Simulation summary

Calculations on tetragonal SnZnO2 (P4mm) (at 2 GPa) with PBE+D3 (remark: without LO-TO splitting) yield a highest zone-center phonon frequency of 510 cm-1.

With HSE03, we obtain for orthorhombic GaAlIn2As3Sb (Amm2) (Amm2 configuration, 100% heteroatomic pairs) a calculated band gap of 0.73 eV.

With SevenNet-0 (machine-learned potential), we obtain for hexagonal NbTaC2 (P-6m2) a volume of 13.3 Å³/atom.

Calculations on orthorhombic MoWO6 (Amm2) ((001)-plane biaxial strain: +2%) with HSE06@PBE yield a calculated band gap of 2.77 eV.

Calculations on alpha′-InAg3 with DFT (PBEsol) yield a mean Fermi velocity of 12.21 10⁵ m/s, a Drude plasma energy (mean over directions) of 8.438 eV and a resistivity times mean free path, ρλ (mean over directions) of 9.076 10⁻¹⁶ Ω m².

Calculations on rhombohedral AlIn3O6 (R3) ((0001)-plane biaxial strain: -1.6%) with DFT (PBEsol) yield a lattice constant a of 5.252 Å, a lattice constant c of 14.28 Å, a density of 6.826 g/cm³, a mean distance to the nearest neighbour of 1.982 Å, a shortest distance from In to its first shell of neighbours of 2.091 Å and a longest distance from In to its first shell of neighbours of 2.269 Å.

With PBE+D3(BJ), we obtain for tetragonal In2SbBi (P4mm) a lattice constant a of 4.856 Å, a lattice constant c of 4.812 Å, a density of 8.201 g/cm³, a mean distance to the nearest neighbour of 3.051 Å, a shortest distance from Sb to its first shell of neighbours of 3.037 Å and a longest distance from Sb to its first shell of neighbours of 3.037 Å.

With DFT (PBE), we obtain for rutile titanium dioxide ((100)-plane biaxial strain: -2.4%) a volume of 10.5 Å³/atom. Experiment gives unstrained TiO2 (P42/mnm) a volume of 10.39 Å³/atom (300 K, diffraction).

With DFT (PBE), we obtain for orthorhombic Au3Zn3Si2 (Pmmm) (at 8 GPa) (remark: doubtful: the k-mesh, or the interpolation on it, may be too coarse) a density of states within about 0.2 eV of the Fermi level of 0.353 states/eV per atom.

With DFT (PBEsol), we obtain for trigonal PtCs2Si2 (P-3m1) a formation energy of -0.01 eV/atom.

Calculations on Co3Pd2Si10 (C2/m) with DFT (PBEsol) yield a formation energy of -0.48 eV/atom.

Calculations on monoclinic SnIn4Ag3 (Pm) with DFT (PBE) yield a density of states within about 0.2 eV of the Fermi level of 0.371 states/eV per atom.

Calculations on tetragonal SnMgO2 (P4mm) (at 6 GPa) with PBE+D3(BJ) yield a volume of 14.8 Å³/atom.

Calculations on trigonal Ta6CN2 (P312) with PET-MAD-S 1.6 (machine-learned potential) yield a volume of 13.5 Å³/atom.

With DFT-LDA, we obtain for hexagonal SnSSe (P6_3mc) a density of states within about 0.2 eV of the Fermi level of 0.370 states/eV per atom.

With DFT (PBE), we obtain for trigonal Zn2CaSb2 (P-3m1) a lattice constant a of 4.496 Å, a lattice constant c of 7.474 Å, a density of 5.259 g/cm³, a mean distance to the nearest neighbour of 2.823 Å, a shortest distance from Zn to its first shell of neighbours of 2.721 Å and a longest distance from Zn to its first shell of neighbours of 2.814 Å. As measured, it has a = 4.434, c = 7.449 Å (trigonal CaAl2Si2 type, 173 K, single crystal x-ray diffraction).

Calculations on a 2D sheet of Mo2S3Se with DFT (PBEsol) yield a mean electron effective mass of 0.52 m_e.

With DFT (PBE), we obtain for a sheet of MoS2 (-1.6% uniaxial strain in its plane, at right angles to a shortest lattice vector) a mean distance to the nearest neighbour of 2.400 Å, a height between the outermost atoms of 3.140 Å, a shortest distance from Mo to its first shell of neighbours of 2.400 Å, a longest distance from Mo to its first shell of neighbours of 2.413 Å and a transverse strain in the plane of 0.413 %.

Calculations on cubic indium (In) (Im-3m) with DFT (PBEsol) yield a density of 7.493 g/cm³, a mean distance to the nearest neighbour of 3.209 Å, a lattice constant a of 3.706 Å and a mean distance from the In site to its 8 nearest neighbours of 3.209 Å. Experimentally, In (face-centred tetragonal, I4/mmm) has a density of 7.31 g/cm³ (293 K).

With DFT (PBE), we obtain for CdCu2O3 (Cm) a formation energy of -0.56 eV/atom.

With DFT (PBE), we obtain for a sheet of BiScSeTe2 (remark: doubtful) an ionization energy of 5.93 eV.

With DFT-LDA, we obtain for CuAsTe (Pnma) a calculated band gap of 0.00 eV.

With B3LYP, we obtain for ZrSnS2Se2 (P3m1) a calculated band gap of 1.69 eV.

Calculations on monoclinic Cr2K6O7 (P2_1/c) with PBE+U yield a net magnetic moment of 0.00 μB/atom.